- Mg2In7 [P-31m]: HISS theoretical bandgap energy 0.00 eV
- hexagonal Ta3S4 [P6_3/m, #176]: HSE06 theoretical bandgap energy 0.00 eV
- monoclinic Ga3Al3SbP2As3 [Cm, #8]: GW (G0W0 from r²SCAN) theoretical bandgap energy 1.82 eV
- tetragonal YZnGa3 (100) [I4mm, #107], slab thickness = 12.5 Å: r²SCAN+SOC theoretical bandgap energy 0.00 eV
- rhombohedral BaNiCu2 (11-20) [R3m, #160], slab thickness = 10.4 Å: LDA theoretical bandgap energy 0.00 eV
- Ta2Pd [P4/nmm]: PBEsol+DMFT theoretical bandgap energy 0.00 eV
- rhombohedral Pb4SnSeTe4 (11-20) [R-3m, #166], slab thickness = 6.7 Å: LDA theoretical bandgap energy 0.00 eV
- InS [R-3m]: B3LYP theoretical bandgap energy 1.99 eV; vs lab value: InS (orthorhombic, Pnnm): band gap 2.11 eV (single crystal, 10 K, optical absorption)
- CuBiS2 [R-3m]: HSE06 theoretical bandgap energy 1.57 eV; vs lab value: CuBiS2 (Pnma): band gap 1.65 eV (approximate value)
- rhombohedral AgP2BiSe6 [R-3, #148], atomically thin sheet, 1 monolayer: HSE06@PBE theoretical bandgap energy 2.43 eV; vs lab value: bulk AgP2BiSe6 (R-3): band gap 1.4 eV (powder, 295 K, diffuse reflectance)
- scheelite-type LiScF4 (001), slab thickness = 10.0 Å: HSE12s theoretical bandgap energy 9.18 eV
- orthorhombic ZrPtSi2 (001) [Cmcm, #63], slab thickness = 7.8 Å: HSE06 theoretical bandgap energy 0.00 eV